First-principles data

When CsSnClIBr [P4/mmm] (-2.4% uniaxial strain along [100]) is calculated with PBE, the mean atomic volume is 42 A^3/atom.
We ran PBEsol on FeCoNiAl [P4mm] and found that its formation energy is -0.3 eV per atom.
We ran PBE on LuLaRu6Si4 [P6/mmm] (remark: doubtful) and found that its DOS within ~0.4 eV of EF is 0.824 states/eV per atom.
We ran PBE on monoclinic CoPdSi2 [P2_1/m, monoclinic] (ε_[100] = +1.5%, uniaxial) and found that its DOS within ~0.2 eV of EF is 0.318 states/eV per atom, its energy relative to the unstrained structure is 1.357 meV/atom and its axial stress under uniaxial loading (tensile positive) is 2.244 GPa.
When trigonal Sn2MgSr2BaO8 [P-3m1, trigonal] is calculated with SevenNet-0+D3(BJ) (machine-learned potential), the formation energy is -2.4 eV per atom.
We ran r²SCAN on cubic WO3 (ε_[110] = -3%, uniaxial) (remark: doubtful) and found that its directionally averaged hole effective mass (harmonic mean) is 1.638 m₀.
We ran PBE+D4 on sinoite (Si2N2O) (under biaxial strain of +1.2% in the (010) plane) and found that its energy relative to the unstrained structure is 3.358 meV/atom and its ⟨σ∥⟩ (tension positive) is 3.690 GPa.
We ran PBE on NaZn2Al2 [I4/mmm] (+3.6% shear strain between [001] and [110]) and found that its calculated VBM–CBM gap is 0.0 eV.
Experimentally, GeO2 (P42/mnm) at ambient pressure has a volume of 9.20 Å³/atom (diffraction). When ideal β-cristobalite GeO2 [Fd-3m] (at 1.5 GPa) is calculated with PBE, the mean atomic volume is 21 A^3/atom.
Experiment gives Ta (P-421m) a volume of 18.34 Å³/atom (diffraction). When hcp Ta [P63/mmc] is calculated with PBEsol, the mean atomic volume is 18 A^3/atom.
We ran PBEsol on orthorhombic Ni5CoFeMn [Pmm2, orthorhombic] (under biaxial strain of +0.5% in the (001) plane) and found that its lattice parameter along the a axis is 3.495 Å, its lattice parameter b is 3.548 Å, its unit-cell parameter c is 6.929 Å, its density is 8.951 g/cm³, its mean nearest-neighbor separation is 2.448 Å and its shortest Mn nearest-neighbour distance is 2.480 Å.
We ran PET-MAD-S 1.6 (machine-learned potential) on rhombohedral ordered Sc0.5In0.5N [R-3m, rhombohedral] (remark: without LO-TO splitting) and found that its highest Γ-point phonon frequency is 607 cm-1.
When WSiC2 [P63mc] is calculated with PBEsol, the mean atomic volume is 12 A^3/atom.
When monoclinic Sn6SSe3Te2 [C2/m, monoclinic] is calculated with r²SCAN, the lattice parameter along the a axis is 18.85 Å, the lattice parameter b is 4.319 Å, the unit-cell parameter c is 8.641 Å, the density is 6.005 g/cm³, the mean nearest-neighbor separation is 2.991 Å and the conventional-cell β is 103.6 degrees.
When tetragonal VTiO4 [I-4m2, tetragonal] (under biaxial strain of +2.25% in the (110) plane) is calculated with PBEsol, the total magnetic moment per atom is 0.2 μB/atom.
When trigonal ordered Mg0.5Zn0.5O [P3m1, trigonal] (+2.4% (0001) biaxial strain, out-of-plane dimension fixed) is calculated with PBE+D3(BJ), the energy relative to the unstrained structure is 12.08 meV/atom and the ⟨σ∥⟩ (tension positive) is 6.618 GPa.
When orthorhombic Ni3Rb2S4 [Fmmm, orthorhombic] (-2.25% uniaxial deformation along [010], cell otherwise fixed) is calculated with PBEsol (remark: doubtful), the static εr is 10.
We ran r²SCAN on Sn4Ge4SeTe7 [Cm] (remark: doubtful) and found that its effective mass of electrons is 0.22 m₀.
We ran PBE on Na2CoCrO4 [P-3m1] and found that its formation energy is -1.6 eV per atom.
When YSi [Fm-3m] is calculated with PBEsol, the DOS within ~0.2 eV of EF is 0.892 states/eV per atom and the average vF is 5.339 10⁵ m/s.
We ran PBE on trigonal ordered Sn0.25Si0.25Ge0.5 [P3m1, trigonal] (P = 6 GPa) and found that its lattice parameter along the a axis is 4.027 Å, its unit-cell parameter c is 6.713 Å, its density is 5.144 g/cm³, its mean nearest-neighbor separation is 2.426 Å, its shortest Sn nearest-neighbour distance is 2.543 Å and its longest center-to-vertex distance in the Sn coordination polyhedron is 2.607 Å.
When Co4N [Pm-3m] is calculated with PBE, the mean atomic volume is 10 A^3/atom.
We ran MACE-MPA-0 (machine-learned potential) on monoclinic Sc3Y2N5 [C2/m, monoclinic] (+1.6% uniaxial deformation along [100], cell otherwise fixed) and found that its energy relative to the unstrained structure is 4.101 meV/atom and its axial stress under uniaxial loading (tensile positive) is 6.310 GPa.
When tetragonal Pd2BaP2 [I4/mmm, tetragonal] (initial space group C2/m) is calculated with PBEsol (remark: doubtful), the DOS within ~0.2 eV of EF is 0.432 states/eV per atom.
We ran LDA on trigonal ordered WSe1.5Te0.5 [P3m1, trigonal] (P = 4 GPa) and found that its effective mass of electrons is 0.42 m₀.
We ran r²SCAN on trigonal ordered Si1.5Ge0.5C [P3m1, trigonal] (P = 10 GPa) and found that its DOS within ~0.4 eV of EF is 0.156 states/eV per atom.
We ran r²SCAN on trigonal ordered InTe0.5Se0.25S0.25 [P3m1, trigonal] (+1.5% (0001) biaxial strain, out-of-plane dimension fixed) and found that its directionally averaged hole effective mass (harmonic mean) is 0.148 m₀.
We ran PBEsol+SOC on HfMo5N6 [C2/m] and found that its DOS within ~0.4 eV of EF is 0.374 states/eV per atom.
When hexagonal AlBNP [P-6m2, hexagonal] (ε_[11-20] = -1%, uniaxial) is calculated with PBE+D3(BJ), the mean atomic volume is 14 A^3/atom.
We ran HSE06@PBE on rhombohedral AlY3O6 [R3, rhombohedral] (under biaxial strain of +1.6% in the (0001) plane) and found that its calculated VBM–CBM gap is 6.1 eV.
When cubic Co3S4 [Fd-3m, cubic] (strained +3.6% in shear between [110] and [001]) is calculated with PBEsol, the calculated VBM–CBM gap is 0.0 eV.
When monoclinic FeSc3BC3 [Cm, monoclinic] is calculated with PBE, the density is 4.246 g/cm³, the mean nearest-neighbor separation is 1.883 Å, the lattice parameter along the a axis is 12.96 Å, the lattice parameter b is 3.408 Å, the unit-cell parameter c is 4.467 Å and the conventional-cell β is 109.6 degrees.